| Crystal | Symmetry | Case | Method | Remark | WF [eV] | expt. |
|---|---|---|---|---|---|---|
| Ir(111) under 3% of biaxial tension | - | - | DFT-PBEsol | - | 5.6 | - |
| (001)-oriented NiSi surface | Pnma | MnP-type structure, axes b < a < c, 16.7 Å slab, relaxed in the 1×1 cell, cut between atomic planes 0.93 Å apart, with Si outermost on both sides | DFT-r2SCAN | - | 4.5 | NiSi (Pnma): work function 4.84 eV |
| MoSi2 | - | (2 1 -1) surface plane, C11b structure, unreconstructed, vicinal to (110), third lowest-energy edge termination in PBEsol at midway chemical potentials, whose least coordinated atom is Mo with 5 neighbours, with 1 fewer Si atom per period than the crystal and its terraces would have | DFT-PBEsol | not checked against measurements | 3.8 | - |
| Rh3Si surface alloy on Rh(111), confined to the top layer | - | - | RPBE | the added element's arrangement is assumed | 4.8 | - |
| Rh2Si | Pnma | (011) surface, outer planes as cut: Rh2/Rh2/Si2/Si2 at depths of 0.0/0.9/1.1/2.1 Å, axes: 5.5 × 3.9 × 7.4 Å | RPBE//rev-vdW-DF2 | not checked against measurements | 4.3 | - |
| (132)-oriented CoSi2 surface | - | fluorite structure, unreconstructed, stoichiometric, vicinal to (111), terraces terminated by a complete Si-Co-Si trilayer, second most stable edge termination in PBEsol at mid-range chemical potentials, lowest-coordinated atom 5-fold Si | LDA on rescaled PBEsol geometries | not checked against measurements | 5.1 | - |
| (331)-oriented TiN surface | Fm-3m | unreconstructed stepped surface with N-terminated (111) terraces, edge termination ranked second in stability by PBEsol at midpoint chemical potentials, minimum coordination number 2 (on N), N-enriched by 0.33 atoms per period vs. bulk and terraces | DFT-PBEsol | not checked against measurements | 7.4 | TiN (Fm-3m): work function 4.7 eV |
| (110)-oriented TiAl3 surface | I4/mmm | outer planes as cut: AlTi/Al2/AlTi/Al2 at depths of 0.0/1.4/2.7/4.1 Å, axes: 3.8 × 3.8 × 8.6 Å | rev-vdW-DF2 | not checked against measurements | 4.3 | - |
| two-monolayer pseudomorphic Rh film on Ru(0001) | - | - | RPBE | the added element's arrangement is assumed | 5.1 | - |
| (103)-oriented Pt2Si surface | I4/mmm | outer planes as cut: Pt/Si/Pt/Pt at depths of 0.0/0.4/0.9/1.8 Å, axes: 4.0 × 4.0 × 6.0 Å | RPBE//rev-vdW-DF2 | not checked against measurements | 4.9 | Pt2Si (I4/mmm): work function 5.17 eV (photoemission in ultrahigh vacuum) |
| (223)-oriented NiSi2 surface | - | fluorite structure, unreconstructed, terrace ending in a whole Si-Ni-Si layer, vicinal to (111), lowest-energy edge termination in PBEsol at midway chemical potentials, whose least coordinated atom is Si with 5 neighbours, stoichiometric | DFT-PBEsol | not checked against measurements | 4.8 | - |
| PtSi | Pnma | (111) surface, outer planes as cut: Si/Pt/Si/Si at depths of 0.0/0.3/0.4/0.5 Å, axes: 5.7 × 3.6 × 6.0 Å | r²SCAN+rVV10//rev-vdW-DF2 | not checked against measurements | 5.0 | PtSi (Pnma): work function 4.97 eV |
| Au(100) | - | - | RPBE | - | 4.9 | - |
| (11-21)-oriented TaSi2 surface | P6422 | outer planes as cut: Si/TaSi/TaSi2/TaSi at depths of 0.0/0.1/0.4/0.8 Å | r²SCAN+rVV10//rev-vdW-DF2 | not checked against measurements | 4.5 | TaSi2 (P6222): work function 4.71 eV (298 K) |
| Cu(100) with Si in a quarter of its top layer | - | - | RPBE | the added element's arrangement is assumed | 4.4 | - |
| Mo | Im-3m | (9 9 -2) surface plane, non-reconstructed, misoriented from the (110) plane | r²SCAN+rVV10 on rescaled PBEsol geometries | not checked against measurements | 4.5 | - |
| AlRu | Pm-3m | (6 -1 1) surface plane, unreconstructed, vicinal to Al-ended (100), third lowest-energy edge termination in PBEsol at midway chemical potentials, whose least coordinated atom is Al with 7 neighbours, with 1 fewer Al atom per period than the crystal and its terraces would have | DFT-PBEsol | not checked against measurements | 3.9 | - |
| (10-10)-oriented VSi2 surface | P6222 | outer planes as cut: Si2/Si/V2/Si at depths of 0.0/0.6/1.3/2.0 Å | rev-vdW-DF2 | not checked against measurements | 4.6 | VSi2 (P6422): work function 4.63 eV (photoemission in ultrahigh vacuum) |
| Al3Sc | - | (223) surface, L12 structure, unreconstructed, vicinal to (111), lowest-energy edge termination in PBEsol at midway chemical potentials, whose least coordinated atom is Sc with 7 neighbours, with 0.33 more Sc atoms per period than the crystal and its terraces would have | LDA on rescaled PBEsol geometries | not checked against measurements | 4.2 | - |
| (211)-oriented AlNi surface | Pm-3m | - | rev-vdW-DF2 | not checked against measurements | 4.6 | AlNi (CsCl structure (B2), Pm-3m): work function 4.81 eV ((110) face, photoemission low-energy cutoff) |
| Ta3Al surface alloy on Ta(110), confined to the top layer | - | - | DFT-PBEsol | the added element's arrangement is assumed | 4.5 | - |
| (10-12)-oriented Al3Ni2 surface | P-3m1 | outer planes as cut: Al/AlNi/AlNi/Al at depths of 0.0/0.7/1.3/2.0 Å, axes: 4.0 × 4.0 × 4.9 Å | r²SCAN+rVV10//rev-vdW-DF2 | not checked against measurements | 4.3 | - |
| (021)-oriented ScSi surface | Cmcm | outer planes as cut: Sc/Si/Si/Sc at depths of 0.0/1.1/1.6/2.8 Å, axes: 4.0 × 9.9 × 3.7 Å | rev-vdW-DF2 | not checked against measurements | 2.8 | - |
| (310)-oriented CoSi surface | P213 | outer planes as cut: Si/Co/Si/Co at depths of 0.0/0.1/0.4/0.6 Å | r²SCAN+rVV10//rev-vdW-DF2 | not checked against measurements | 4.6 | CoSi (P213): work function 4.87 eV (polycrystal) |